DFT results

When InY2Zn (Amm2) is calculated with GGA-PBEsol, the volume is 24.6 Å³/atom.

We ran PET-OMAD-S+D3(BJ) (machine-learned potential) on Al2Cd2Se3Te2 (P-3m1) and found that its volume is 25.5 Å³/atom.

When AgBGeO4 (I-4) is calculated with WC, the volume is 12.0 Å³/atom.

When B2 RuTi is calculated with MACE-MPA-0 (machine-learned potential), the volume is 14.6 Å³/atom. Experimentally, RuTi (Pm-3m) has a volume of 14.47 Å³/atom (diffraction).

When Al5IrTa2 (C2/m) (+1.2% strain applied along the [010] axis) is calculated with PET-OMat-S (machine-learned potential), the volume is 16.2 Å³/atom.

When CdCu2HfSe4 (I-42m) (+1% strain applied along the [001] axis) is calculated with HSE, the volume is 24.8 Å³/atom.

We ran r²SCAN on Cu2ZnSiSe4 (Pmn21) (-1% biaxial strain in the (010) plane) and found that its volume is 20.9 Å³/atom.

When VMn2Ge (P4/mmm) (-1.2% biaxial strain in the (100) plane) is calculated with GGA-PBEsol, the volume is 11.4 Å³/atom.

When Ag2BiIn5Ni2 (P3m1) (at p = 2 GPa) is calculated with DFT-LDA, the volume is 19.7 Å³/atom.

When Li2MgS4Si (C2) is calculated with GGA-PBEsol, the volume is 20.0 Å³/atom.

When Co3Cr (Pmmn) is calculated with GGA-PBEsol (remark: doubtful), the volume is 10.2 Å³/atom.

We ran r²SCAN on ordered GaP0.875As0.125 (Fmm2) and found that its volume is 20.5 Å³/atom.

When Ti4TaCrGe4 (P3m1) is calculated with HSE (remark: doubtful), the volume is 18.4 Å³/atom.

We ran GGA-PBEsol on ordered RuPSe0.5S0.5 (P21) and found that its volume is 15.4 Å³/atom.

When La2SbBr2 (P-3m1) is calculated with rev-vdW-DF2, the volume is 34.6 Å³/atom.

We ran HSE on ordered ZnTe0.4S0.2Se0.4 (P1) (ordered P1 structure with 67% unlike-atom pairs) and found that its volume is 24.6 Å³/atom.

When USbBi (P4/nmm) (+3.6% biaxial strain in the (001) plane) is calculated with r²SCAN, the volume is 30.8 Å³/atom.

We ran MACE-MPA-0 (machine-learned potential) on AuIn2Ni2 (P3m1) and found that its volume is 17.5 Å³/atom.

When Mo4Rh8Co3Ni (Cm) (-1% biaxial strain in the (010) plane) is calculated with GGA-PBEsol, the volume is 12.9 Å³/atom.

We ran PET-OMat-S (machine-learned potential) on MnRuSc4 (Pmmn) and found that its volume is 19.5 Å³/atom.

When CaMgO10Ti4 (Amm2) (+1% strain applied along the [001] axis) is calculated with GGA-PBEsol, the volume is 13.9 Å³/atom.

When titanium tritelluride (P4/mmm) (-2% equibiaxial strain in (110)) is calculated with SCAN+rVV10, the volume is 27.2 Å³/atom.

When lutetium oxide bromide (Pmmn) is calculated with r²SCAN+rVV10+SOC, the volume is 22.4 Å³/atom. Measurements on LuOBr (P4/nmm) find a volume of 19.73 Å³/atom (293 K, diffraction).

When Ga2Pt2Sn (P-3m1) is calculated with DFT-LDA, the volume is 17.7 Å³/atom.

When PRhRu (F-43m) is calculated with PET-OMat-S (machine-learned potential), the volume is 14.2 Å³/atom.

We ran HSE03 on GaHf3MnSb2Zr2 (Amm2) (ferromagnetic) and found that its volume is 21.5 Å³/atom.

When CdLi2S4Sn (I-42m) is calculated with SevenNet-0 (machine-learned potential), the volume is 23.3 Å³/atom. In the lab, CdLi2S4Sn (Pmn21) shows a volume of 22.48 Å³/atom (296 K, diffraction).

When CoNiPt4 (P4/nmm) is calculated with HSE, the volume is 14.3 Å³/atom.

We ran PET-OMat-S (machine-learned potential) on Mn3Se4 (P63/m) and found that its volume is 22.4 Å³/atom.

When Al6NiTi (C2/m) is calculated with EAM (force field) (remark: doubtful: it relaxed to a cell whose proportions differ from the given one's by over 8%), the volume is 16.2 Å³/atom.

We ran r²SCAN+D3(BJ) on CF5NS2 (P-1) and found that its volume is 14.3 Å³/atom. In experiments on it, the volume is 15.72 Å³/atom (diffraction).

When chalcopyrite silver thioaluminate (I-42d) is calculated with PET-OMAD-S (machine-learned potential), the volume is 20.7 Å³/atom. Experiment gives it a volume of 20.80 Å³/atom (diffraction).